Calculated properties

Task: estimate the the RPA on formation and cohesion (on PBEsol's orbitals) result for corundum-type In2S3 (remark: from fcc In).
Answer: ΔEf^RPA -0.68 eV/atom
In the lab, In2S3 (I41/amd) shows a formation enthalpy of -355.8 kJ/mol (298 K).

Task: estimate the r2SCAN meta-GGA result for Sc2Mn3Ir (P63/mmc).
Answer: atomic volume 16.4 Å3/atom

Q: What does an optimally tuned hybrid give for Li3VS4 (P-43m)?
A: The computed Eg is 4.10 eV.

Q: What does r2SCAN meta-GGA give for CoCrO3 (R3c)?
A: The magnetic moment per atom is 0.60 μ_B/atom.

Q: What does r²SCAN+rVV10 give for KNiO2 (C2/m)?
A: The mass density is 4.68 g/cm3, the decomposition energy ΔEd (compound minus competing phases) is 65 meV atom⁻¹ and the E_coh is 4.20 eV/atom.

Q: What does r2SCAN meta-GGA give for Mn5O6(P2O7) (P-1)?
A: The computed Eg is 0.64 eV.

Q: What does r²SCAN+U+rVV10 fit to orders, Monte Carlo give for KPdCrF6 (F-43m)?
A: The TC (energy-mapping method) is 163 K.

Task: estimate the r²SCAN+rVV10 result for Al2Si3O8(OH)2·H2O (P1).
Answer: atomic volume 9.9 Å3/atom

Task: estimate the r²SCAN+rVV10 result for In(OH)3 (R3c).
Answer: magnetic moment per atom 0.00 μ_B/atom

Task: estimate the HSE06 hybrid DFT result for MgV2H6 (I4/mmm).
Answer: computed Eg 0.00 eV

Q: What does r²SCAN+rVV10 give for 1T-TaTe2 (P-3m1)?
A: The mass density is 8.83 g/cm3, the decomposition energy ΔEd (compound minus competing phases) is 39 meV atom⁻¹, the E_coh is 4.84 eV/atom and the total DOS at the Fermi energy is 0.59 per eV per atom.
In experiments on TaTe2 (C2/m), the density is 9.4 g/cm³.

Task: estimate the r²SCAN+U result for BaFeO3 (R3m).
Answer: atomic volume 13.2 Å3/atom
Experiment gives it a volume of 13.08 Å³/atom (293 K, diffraction).